Computed values

MACE-MPA-0 (machine-learned potential) predicts that Sr4PtAu in P4/mmm has an incompressibility of 29 GPa.
PET-OMAD-S (machine-learned potential) gives GaAl2P2As in No. 119 an incompressibility of 76 GPa.
SevenNet-l3i5 (machine-learned potential) gives MnGa12 in Im-3 an incompressibility of 50 GPa.
MACE-MPA-0 (machine-learned potential) gives Zn2CoSn in No. 194 an incompressibility of 108 GPa.
optPBE-vdW predicts that Na2YScSe2S2 in No. 10 has an incompressibility of 46 GPa.
PBEsol gives Pb3HgTe4 in P4/mmm an incompressibility of 46 GPa.
PBEsol predicts that CdZn5S4Te2 in No. 156 has an incompressibility of 62 GPa.
PET-MAD-S 1.6 (machine-learned potential) predicts that GaAlBN3 in Imm2 has an incompressibility of 240 GPa.
PET-OMat-S (machine-learned potential) gives Hg2Be3S4Se in No. 160 an incompressibility of 63 GPa.
r²SCAN gives GeSi2 in No. 119 an incompressibility of 89 GPa.
MACE-MPA-0+D3(BJ) (machine-learned potential) gives RhClIBr in No. 5 an incompressibility of 25 GPa.
r²SCAN predicts that WAlS3O in P-1 has an incompressibility of 60 GPa.
PET-OMat-S (machine-learned potential) predicts that RbMgSbI6 in P312 has an incompressibility of 9 GPa.
rev-vdW-DF2 predicts that PdInSn in No. 216 has an incompressibility of 81 GPa.
PBEsol gives CsNa2LaBr6 in No. 146 an incompressibility of 13 GPa.
SevenNet-l3i5 (machine-learned potential) predicts that LaHf2Zn in No. 123 has an incompressibility of 77 GPa.
Experiment gives WB4 (hexagonal hP10, P63/mmc) a bulk modulus of 262.5 GPa (single crystal, 295 K, single-crystal X-ray diffraction under pressure to 54 GPa). r²SCAN gives tungsten tetraboride in No. 194 an incompressibility of 306 GPa.
PET-OMat-S (machine-learned potential) gives Cu2SiSeTe2 in No. 36 an incompressibility of 54 GPa.
SevenNet-l3i5 (machine-learned potential) gives NaLiZnTe2 in No. 156 an incompressibility of 25 GPa.
PBEsol predicts that strontium metaniobate in No. 162 has an incompressibility of 101 GPa.
PBEsol predicts that LaCo5Al2 in No. 139 has an incompressibility of 145 GPa.
r²SCAN predicts that TiTaMo2 in No. 216 has an incompressibility of 211 GPa.
PBEsol predicts that TaMo in No. 65 has an incompressibility of 245 GPa.
r²SCAN predicts that Ti2N2O in No. 139 has an incompressibility of 181 GPa.
PBEsol gives BaCu2TiS3Se in P1 an incompressibility of 47 GPa.
PBEsol predicts that YSc2InN4 in P4/mmm has an incompressibility of 188 GPa.
PET-OMAD-S (machine-learned potential) gives CsLiTeBr4Cl2 in No. 5 an incompressibility of 12 GPa.
PBEsol gives Y6AgAu3In2 in No. 107 an incompressibility of 80 GPa.
PET-OMat-S (machine-learned potential) gives Nb3AsP2 in No. 187 an incompressibility of 177 GPa.
PBEsol+D3(BJ) gives AsSBr in No. 11 an incompressibility of 29 GPa.
PBEsol predicts that SnGeHfO6 in No. 149 has an incompressibility of 199 GPa.
PET-OMat-S (machine-learned potential) gives Y2InCu3 in No. 99 an incompressibility of 70 GPa.